Experimentally, MgFe2O4 (P4122) has a volume of 9.98 Å³/atom (diffraction).
Q: What does PBEsol give for MgFe2O4 (Imma)?
A: The volume is 10.1 Å³/atom.

Q: What does rVV10 give for pyrite-type cobalt diselenide?
A: The total magnetic moment per atom is 0.32 μ_B/atom.